DFT results

## LiCdAsO4 (space group Pnma)
r2SCAN+rVV10 results
cell volume per atom: 12.3 Å³ per atom

## SrSb2 (space group P21/m)
r2SCAN+rVV10 results
cell volume per atom: 31.8 Å³ per atom

## Ta5B6 (space group Cmmm)
r2SCAN results
cell volume per atom: 10.6 Å³ per atom
observed: volume 10.61 Å³/atom (diffraction)

## Hf3SnO8 (space group P-1)
r2SCAN results
cell volume per atom: 11.6 Å³ per atom

## BaCa2Pt (space group Cmcm)
r2SCAN+rVV10 results
cell volume per atom: 34.5 Å³ per atom

## CaNi3ZnAl (space group P-62m)
r2SCAN results
cell volume per atom: 14.8 Å³ per atom

## Cd(SH)Br (space group P63mc)
r2SCAN+rVV10 results
cell volume per atom: 21.6 Å³ per atom

## Cs3Hg2MnCl9 (space group P-3m1)
r2SCAN+rVV10 results
cell volume per atom: 28.2 Å³ per atom

## Dy2Ni2Tl (space group Cmmm)
r2SCAN results
cell volume per atom: 20.2 Å³ per atom

## Rb2KRhCl6 (space group P-3m1)
HSEsol results
cell volume per atom: 32.2 Å³ per atom

## Co3NiSi8 (space group Pm-3m)
r2SCAN results
cell volume per atom: 12.6 Å³ per atom

## NaHgAsO4 (space group Cmcm)
r2SCAN results
cell volume per atom: 13.8 Å³ per atom

## PbCeV2O8 (space group I-4)
r2SCAN+U results
cell volume per atom: 12.9 Å³ per atom

## Co2Ni3 (space group R-3m)
r2SCAN results
cell volume per atom: 10.6 Å³ per atom

## LiTaWO6 (space group R3)
r2SCAN+rVV10 results
cell volume per atom: 11.4 Å³ per atom

## Bi2GeTe4 (space group R-3m)
HSE06+D3 results
cell volume per atom: 30.4 Å³ per atom
observed: volume 29.61 Å³/atom (diffraction)